First-principles data

Task: estimate the r2SCAN meta-GGA result for Cs2CaCl2I2 (I4/mmm, tetragonal) (+3% uniaxial strain along [100]).
Answer: computed minimum direct band gap 4.945 eV

Task: estimate the GW (G0W0@PBEsol) result for the cesium rubidium silver antimonide Cs3Rb2AgSb2 (R-3m, rhombohedral).
Answer: computed minimum direct band gap 1.917 eV

Task: estimate the PBEsol+D3(BJ) result for ordered MgSn0.5Si0.5N2 (I-42m, tetragonal) (at 15 GPa).
Answer: computed minimum direct band gap 2.451 eV

Task: estimate the HSE03 result for the silver tin gallium fluoride AgSnGaF6 (P312, trigonal).
Answer: computed minimum direct band gap 4.353 eV

Q: What does HSE06 hybrid DFT give for ordered ZnS0.75Se0.25 (R3m, rhombohedral)?
A: The computed minimum direct band gap is 2.727 eV.

Q: What does DFT-LDA give for the lithium tantalum telluride Li3TaTe4 (P-43m, cubic)?
A: The computed minimum direct band gap is 2.057 eV.

Q: What does r2SCAN meta-GGA give for monoclinic BaCO3 (at 4 GPa)?
A: The computed minimum direct band gap is 5.324 eV.

Q: What does r²SCAN+rVV10 give for CsKMgSe2 (I-4m2)?
A: The computed minimum direct band gap is 2.179 eV.

Q: What does r²SCAN-L give for ordered GaP0.5As0.375Sb0.125 (P3m1, trigonal) (remark: doubtful: the gap is so narrow that the bands may be crossed or inverted)?
A: The computed minimum direct band gap is 0.027 eV.

Q: What does rev-vdW-DF2 give for the sodium calcium hafnium telluride Na2CaHfTe4 (P2/m, monoclinic)?
A: The computed minimum direct band gap is 0.213 eV.

Task: estimate the HSE06 hybrid DFT result for Cd3S2Se (Immm).
Answer: computed minimum direct band gap 0.701 eV

Q: What does HSE06 hybrid DFT give for Sn3Se2Te (C2/c) (on the lattice of Pb3Se2Te)?
A: The computed minimum direct band gap is 0.228 eV.

Q: What does evGW@r²SCAN give for rock-salt CdS (Fm-3m, cubic) (+1% biaxial strain in the (001) plane)?
A: The computed minimum direct band gap is 2.815 eV.
Measurements on unstrained CdS (wurtzite, P63mc) find a band gap of 2.42 eV (at Γ).

Q: What does evGW0@PBEsol give for Cs2KZrOBr5 (I4mm, tetragonal)?
A: The computed minimum direct band gap is 5.977 eV.

Q: What does TASK give for the yttrium scandium gallium nitride YScGaN3 (P3m1, trigonal)?
A: The computed minimum direct band gap is 2.707 eV.

Q: What does DFT (PBEsol) give for the calcium vanadium oxide CaV2O6 (C2/m, monoclinic)?
A: The computed minimum direct band gap is 2.808 eV.

Q: What does rSCAN give for elpasolite Cs2LiYCl6?
A: The computed minimum direct band gap is 5.418 eV.
Measurements on Cs2LiYCl6 (Fm-3m) find a band gap of 7.5 eV (estimate from optical spectroscopy).

Q: What does sX-LDA give for Ca2NBr (R-3m, rhombohedral)?
A: The computed minimum direct band gap is 3.173 eV.

Q: What does PBE0@PBE give for ordered Mg0.5Hg0.5S (P-4m2, tetragonal) (at 1 GPa)?
A: The computed minimum direct band gap is 2.864 eV.

Q: What does GW (G0W0@HSE06) give for NaAgCdGeSe4 (I-4) (+1% uniaxial strain along [100])?
A: The computed minimum direct band gap is 2.215 eV.

Q: What does HSE06 hybrid DFT give for ordered Na0.5Li1.5BeS2 (Cm, monoclinic) (at 2 GPa)?
A: The computed minimum direct band gap is 5.147 eV.

Task: estimate the DFT (PBEsol) result for Al2SiO5 (Cmcm, orthorhombic).
Answer: computed minimum direct band gap 5.603 eV
When Al2SiO5 (Pnma) is measured, the band gap is 9.1 eV (single crystal, XPS valence edge plus core-level electron energy loss onset).

Q: What does HSE06 hybrid DFT give for chalcopyrite MgSiAs2?
A: The computed minimum direct band gap is 1.813 eV.
Experimentally, MgSiAs2 (I-42d) has a band gap of 1.83 eV.

Q: What does HSE06 hybrid DFT give for the rubidium calcium zinc fluoride Rb2CaZnF6 (Fm-3m, cubic)?
A: The computed minimum direct band gap is 8.374 eV.